First-principles data

We ran DFT-PBEsol on Rb2Au6SnPb in R3m and found that its formation energy is -0.11 eV per atom. When TiAu4 in Pnma (ε_biax = +1.5% in the (001) plane) is calculated with DFT-r2SCAN, the longest distance from Au to its first shell of neighbours is 3.022 Å and the strain normal to the (001) plane is -1.204 %. When MnV5Cr2 in I4/mmm (with the lattice vectors of TiV5Cr2) is calculated with DFT-PBEsol (remark: doubtful), the shear modulus (Hill average) is 42.01 GPa and the Poisson's ratio (Hill average) is 0.392. We ran r2SCAN+rVV10 on LiNbO3-type magnesium metatitanate and found that its hole mass (harmonic mean over directions) is 1.948 m_e. When W4MoGe3 in I4/mcm is calculated with DFT-PBEsol, the volume is 14.9 Å³ per atom. We ran HSE12s on LaZrPd6 in P4/mmm and found that its density of states within about 0.2 eV of the Fermi level is 0.167 states/eV per atom. We ran DFT (LDA) on SnTe (tin(II) telluride) in P6_3/mmc (remark: doubtful: it includes the strain energy of another functional's geometry) and found that its energy relative to the I4/mmm structure is -22.99 meV/atom. When MnFePtNi5 in Amm2 is calculated with DFT (LDA), the density of states within about 0.2 eV of the Fermi level is 0.859 states/eV per atom, the spin polarisation near the Fermi level is -22.48 % and the largest spin moment on one atom is 3.205 μB. We ran DFT-PBEsol on AgAu2AsTe4 in I-42m and found that its volume is 30.2 Å³ per atom. We ran DFT-r2SCAN on Sr2FeNbO6 in I4/m (remark: not the ground state; doubtful) and found that its hole mass (harmonic mean over directions) is 0.728 m_e. When NiAs-type PtSn in P63/mmc is calculated with DFT-r2SCAN, the lattice constant a is 4.142 Å, the lattice constant c is 5.481 Å, the density is 12.80 g/cm³, the mean distance to the nearest neighbour is 2.748 Å, the shortest distance from Sn to its first shell of neighbours is 2.756 Å and the longest distance from Sn to its first shell of neighbours is 2.756 Å. Experiment gives PtSn (P63/mmc) a = 4.11 Å (NiAs type) and a density of 13.18 g/cm³ (niggliite, nickeline group). We ran DFT-r2SCAN on Y2FeO4 in I4/mmm and found that its lattice constant a is 3.732 Å, its lattice constant c is 12.15 Å, its density is 5.841 g/cm³, its mean distance to the nearest neighbour is 2.026 Å, its shortest distance from O to its first shell of neighbours is 1.866 Å and its longest distance from O to its first shell of neighbours is 2.241 Å. When Sc3CrN4 in P2/c is calculated with optPBE-vdW (remark: doubtful: it includes the strain energy of another functional's geometry), the formation energy is -1.72 eV per atom. We ran LAK on CrB-type vanadium monoboride (ε = -2.25% along [100], all other strain components zero) and found that its density of states within about 0.2 eV of the Fermi level is 0.278 states/eV per atom and its mean Fermi velocity is 4.354 10⁵ m/s. When Co5Ti6 in Immm (with the lattice vectors of Co5Al6) is calculated with DFT-HSE06, the density of states within about 0.4 eV of the Fermi level is 0.666 states/eV per atom. When Ni2AgSn in Ama2 (at 4 GPa) is calculated with DFT-HSE06, the computed band gap is 0.00 eV. We ran DFT-r2SCAN on Ba2IrN6 in Fm-3m and found that its formation energy is 1.18 eV per atom. When CH7N7O4 in Pc is calculated with HSE06+D3(BJ), the volume is 9.3 Å³ per atom. As measured, CH7N7O4 (Pc) has a volume of 9.59 Å³/atom (293 K, diffraction). We ran DFT-r2SCAN on Ba2P2O5 in P4/mmm and found that its formation energy is -1.93 eV per atom. We ran EAM (force field) on Ta6Pt7 in R-3m and found that its elastic constant C44 is 35.84 GPa, its Poisson's ratio (Hill average) is 0.389, its longitudinal speed of sound in a polycrystal is 3.698 km/s, its transverse speed of sound in a polycrystal is 1.578 km/s and its elastic Debye temperature is 206.2 K. When PtMn in P4/mmm (ε_biax = +3% in the (100) plane) is calculated with HSE03 (remark: doubtful: the run may have ended in a false, metastable or unconverged electronic or spin state), the density of states within about 0.4 eV of the Fermi level is 0.299 states/eV per atom. When Sc3BiO in Pm-3m is calculated with vdW-DF2, the formation energy is -1.40 eV per atom. We ran DFT-r2SCAN on Ba6Bi3N2 in I4/mmm (+2% [110] uniaxial strain) and found that its mean transverse strain is -0.517 %. We ran DFT-r2SCAN on InGaAs2 in P3m1 (+0.8% biaxial strain in the (10-10) plane) and found that its energy relative to the unstrained cell is 1.311 meV/atom and its mean in-plane stress, positive in tension is 1.002 GPa.